DFT results

Q: What does r²SCAN give for CuGaSTe (I2_12_12_1)?
A: The effective mass of electrons is 0.12 m₀.

Q: What does GGA-PBEsol give for zinc-blende cobalt mononitride (-3% [110] uniaxial strain)?
A: The minimum optical phonon frequency ω_min at the Γ point (imaginary modes negative) is 630.6 cm⁻¹.

Q: What does HSE give for antiperovskite Ca3SnO (Pm-3m)?
A: The computed lowest direct bandgap is 0.378 eV.

Task: estimate the r²SCAN result for CrRu5 (Cmmm).
Answer: V/N 13.3 Å³/atom

Q: What does GGA-PBEsol give for radium difluoride (RaF2) (Fm-3m)?
A: The V/N is 21.1 Å³/atom.
When it is measured, the volume is 21.65 Å³/atom (diffraction).

Task: estimate the LDA result for Na2LaBiS4 (P2/m).
Answer: V/N 23.5 Å³/atom

Task: estimate the r²SCAN result for Ti5Co (P4/mmm).
Answer: a-axis length 2.973 Å, lattice parameter c 10.79 Å, D_calc 5.194 g/cm3 and mean nearest-neighbour (NN) spacing 2.718 Å

Task: estimate the rev-vdW-DF2 result for clausthalite (lead monoselenide) ((110) biaxial strain, ε_∥ = +1%, ε_⊥ = 0).
Answer: minimum optical phonon frequency ω_min at the Γ point (imaginary modes negative) 31.65 cm⁻¹

Q: What does LAK give for Hg3PI3 (Pm) (remark: doubtful: it includes the strain energy of another functional's geometry)?
A: The ΔE_f is -0.22 eV per atom.

Q: What does r²SCAN give for Nb2VMoC4 (R3m)?
A: The D_calc is 7.556 g/cm3, the mean nearest-neighbour (NN) spacing is 2.165 Å, the a-axis length is 3.099 Å, the lattice parameter c is 30.19 Å and the mean bond length between the Nb site and its 6 nearest neighbours is 2.220 Å.

Q: What does PET-OMAD-S (machine-learned potential) give for NiAs-type PtSn (P63/mmc) (-0.8% biaxial strain in the (11-20) plane)?
A: The energy difference ΔE with respect to the unstrained lattice is 1.517 meV per atom and the average of the two in-plane principal stresses (tension taken as positive) is -1.532 GPa.

Task: estimate the GGA-PBEsol result for PbSn2Se3 (Immm).
Answer: V/N 27.0 Å³/atom

Q: What does OFR2 give for IrPt3 (Pmmm)?
A: The V/N is 14.9 Å³/atom.

Q: What does vdW-DF2 give for Mg2HgI4 (R-3m)?
A: The V/N is 39.4 Å³/atom.

Q: What does PET-OMat-S (machine-learned potential) give for Zr3Hf2TiGe2Si (Amm2)?
A: The modulus of rigidity (Hill average) is 67.18 GPa, the Young's modulus E in the Hill approximation is 170.8 GPa, the maximum zone-centre phonon frequency ω_max of the modelled cell is 418.4 cm⁻¹, the formation energy referenced to the P-62m phases of Zr3Ti3Ge2Si and Zr3Hf3Ge2Si is 3.914 meV per atom, the ν_H is 0.272 and the polycrystalline longitudinal elastic wave velocity v_l is 5.117 km s⁻¹.

Q: What does r²SCAN give for ordered In0.8Al0.2N (R3m) (-3% [1-100] uniaxial strain)?
A: The V/N is 14.4 Å³/atom.